First-principles data

PBEsol gives Ag6CS (P-6m2, no. 187) (constrained to the Na6CS lattice) a mean NN distance of 2.518 Å and a mean radius of the first coordination shell around the silver site of 2.913 Å.
GFN1-xTB (tight binding) gives Mo4SSe7 (P3m1) (+1% biaxial strain in the (0001) plane) (remark: doubtful: it relaxed to a cell whose proportions differ from the given one's by over 8%) an orientationally averaged effective hole mass (harmonic average) of 1.380 m0, a ΔE vs. the undeformed cell of 1.959 meV per atom and an average in-plane stress (σ_xx + σ_yy)/2 (tensile > 0) of 1.538 GPa.
GW (G0W0 from PBE) gives TlI (F-43m, no. 216) a calculated band gap E_g of 4.02 eV. As measured, TlI (Cmcm) has a band gap of 2.8 eV.
PBEsol predicts that Ta2B (P-3m1) (remark: without LO-TO splitting) has a top zone-centre optical mode of 653 1/cm.
PBE gives zinc-blende GaP (remark: without LO-TO splitting) a top zone-centre optical mode of 344 1/cm. In experiments on GaP (F-43m), the highest zone-centre phonon is 367.3 cm⁻¹ (zinc blende, 300 K, Raman scattering).
PBE+D3(BJ) predicts that WSnS4 (Pmma, no. 51) (under uniaxial strain of -0.5% in the [010] direction) has an atomic volume of 19.9 Å³/atom.
PBE gives Ga3Al4P4As3 (R3m, no. 160) a formation enthalpy of -0.48 eV/atom.
PBE predicts that ZrMoO5 (Pm, no. 6) ((010) in-plane biaxial strain of -1%) (remark: doubtful) has an effective mass of electrons of 0.87 m0.
TPSS gives Cs2FeCdGe6N6 (Fm-3m, no. 225) an orientationally averaged effective hole mass (harmonic average) of 0.885 m0.
r²SCAN predicts that Ga2PSb (R3m, no. 160) ((0001) in-plane biaxial strain of -2%) has an atomic volume of 23.7 Å³/atom.
r²SCAN gives I2O5 (P21/c, no. 14) ((010) in-plane biaxial strain of +1.5%) a calculated band gap E_g of 3.23 eV.
WC predicts that moissanite-6H (SiC) (initialized in form 1 of P63mc) (remark: doubtful: it includes the strain energy of another functional's geometry) has a relative energy E_rel (reference: R3m structure) of -0.45 meV per atom.
PET-OMat-S+D3(BJ) (machine-learned potential) gives diamond (C) an atomic volume of 5.6 Å³/atom. Experimentally, it has a volume of 5.67 Å³/atom (diffraction).
PBEsol predicts that WV3O8 (Cmmm, no. 65) has a net magnetic moment μ of 0.37 μB/atom.
MS2 predicts that TiNi (P-6m2, no. 187) (at 7.5 GPa) has a D(E) averaged from about 0.2 eV below to about 0.2 eV above E_F of 1.280 states/eV per atom and a mean Fermi velocity ⟨v_F⟩ of 2.402 10⁵ m/s.
rev-vdW-DF2 predicts that WMo3Te8 (Imm2) (remark: doubtful: the k-points may have missed a band edge, or a crossing of bands) has an effective mass of electrons of 0.48 m0.
LDA gives VNbMo2 (P2/m, no. 10) a D(E) averaged from about 0.2 eV below to about 0.2 eV above E_F of 0.686 states/eV per atom and a mean Fermi velocity ⟨v_F⟩ of 5.513 10⁵ m/s.
PBE predicts that Zn4AlVO8 (P2/m) (+0.8% uniaxial strain along [001]) has a ΔE vs. the undeformed cell of 0.250 meV per atom and an applied uniaxial stress (σ > 0 for tension) of 1.417 GPa.
PBEsol predicts that PdNi2 (Immm, no. 71) (AFM stacking of FM (110) layers) (remark: doubtful: it includes the strain energy of another functional's geometry) has an energy with respect to the ferromagnetically initialized state of 66.73 meV per Ni atom.
PBEsol+U gives AgCrS2 (P-3m1, no. 164) a net magnetic moment μ of 0.75 μB/atom.
r²SCAN predicts that PtCo3GeSi3 (Pm, no. 6) ((001) in-plane biaxial strain of +1.2%) has an atomic volume of 12.9 Å³/atom.
LDA predicts that In4PBi3 (Amm2, no. 38) (remark: doubtful) has a lattice parameter a of 4.376 Å, a unit-cell edge length b of 10.87 Å and a longest P bond length in the first coordination shell of 2.963 Å.
PBE+D3 predicts that CsPbBr2I (Amm2, no. 38) has an effective mass of electrons of 0.16 m0.
r²SCAN predicts that MgCdHgSe3 (P3m1, no. 156) ((11-20) in-plane biaxial strain of +1.6%) has a lattice parameter a of 4.348 Å, a unit-cell edge length c of 10.68 Å, a mass per unit volume of 5.538 g/cc, a mean NN distance of 2.636 Å, a shortest Cd–X distance (X in the first shell) of 2.663 Å and a longest Cd bond length in the first coordination shell of 2.676 Å.
SCAN gives Zr4Cr2C3N3 (P4mm, no. 99) (magnetic ordering: ferromagnetic) (remark: doubtful: the cell isn't fully relaxed) a net magnetic moment μ of 0.23 μB/atom.
PBE+D3(BJ) gives Re2S3Se (R3m, no. 160) (constrained to the W2S3Se lattice) a D(E) averaged from about 0.2 eV below to about 0.2 eV above E_F of 0.791 states/eV per atom, a spin polarisation near the Fermi level of 14.50 % and a largest single-site spin moment (m_max) of 0.349 μ_B.
PBEsol gives Pd3Ni5 (Pm, no. 6) ((001) in-plane biaxial strain of +2.4%) a net magnetic moment μ of 0.56 μB/atom.
PBEsol gives Fe5Co6Pt2Ni (P4mm) an atomic volume of 11.5 Å³/atom.
r2SCAN+rVV10 predicts that Co5AgNi4 (P3m1, no. 156) (remark: doubtful: it includes the strain energy of another functional's geometry) has a formation enthalpy of 0.11 eV/atom.
rev-vdW-DF2 gives PbSi4C4Sn (P3m1, no. 156) ((0001) in-plane biaxial strain of +1.6%) an atomic volume of 15.4 Å³/atom.
PBE+D3(BJ) gives MoReS2Se2 (P-6m2, no. 187) a D(E) averaged from about 0.2 eV below to about 0.2 eV above E_F of 0.385 states/eV per atom.
LDA gives SnZnO2 (Cmc21, no. 36) a calculated band gap E_g of 0.72 eV.